compound, symmetry, case, method, remark, theoretical G₀W₀ quasiparticle band gap [eV], measured
ZnAl2GeN4, I-42m, -, G₀W₀@r2SCAN, -, 4.63, -
cubic LaAlO3, Pm-3m, -, G₀W₀@r2SCAN, -, 5.35, LaAlO3 (phase not stated): band gap 5.8 eV
BeAu2O3(OH)F, Cmcm, -, G₀W₀@r2SCAN, -, 3.46, -
GaAsO4 (gallium(III) arsenate), P2/c, -, G₀W₀@r2SCAN, -, 6.49, -
PbTiO4, P2/c, -, G₀W₀@r2SCAN, -, 2.96, -
Hg2(S3)(SO4), P-1, -, G₀W₀@r2SCAN, -, 2.61, -
Zn3TeO4F4, P2/c, -, G₀W₀@r2SCAN, -, 4.41, -
La4Nd2O9, C2/m, -, G₀W₀@r2SCAN, 4f levels left out, 5.79, -
GaGeH3CO3, P-1, -, G₀W₀@r2SCAN, -, 6.69, -
SnBr2F2, I4/mmm, -, G₀W₀@r2SCAN, -, 4.06, -
MgZnO2, Pmc21, atoms: as cut, G₀W₀@r2SCAN, -, 4.74, "Mg0.5Zn0.5O (alloy): band gap 4.5 eV (film, metastable solid solution)"
ScAsO4 (scandium orthoarsenate), P21/c, -, G₀W₀@r2SCAN, -, 4.44, -
La3ScO6, R-3, -, G₀W₀@r2SCAN, -, 6.51, -
CsRbSe2, Pmc21, -, G₀W₀@r2SCAN, -, 3.13, -
Sr3WN4, Pmn21, -, G₀W₀@r2SCAN, -, 3.34, -
alpha-PbO2-type GeO2, Pbcn, -, G₀W₀@r2SCAN, -, 4.72, "GeO2 (rutile, P42/mnm): band gap 4.6 eV (single crystal, spectroscopic ellipsometry)"
Cd3GaS4Cl, I-4, -, G₀W₀@r2SCAN, -, 2.83, -
HgF2·H2O, Pnma, -, G₀W₀@r2SCAN, -, 4.65, -
Zr2VW2ReO16, P-1, -, G₀W₀@r2SCAN, -, 4.17, -
Sn4O7(NO3)2, P21, -, G₀W₀@r2SCAN, -, 3.32, -
CsLa2PS2, P63/mmc, -, G₀W₀@r2SCAN, -, 1.93, -
CsGa(SO4)2, P-3, -, G₀W₀@r2SCAN, -, 8.81, -
ScGaTeO6, P321, -, G₀W₀@r2SCAN, -, 5.75, -
CsNdTe2, P63/mmc, -, G₀W₀@r2SCAN, 4f levels left out, 2.54, -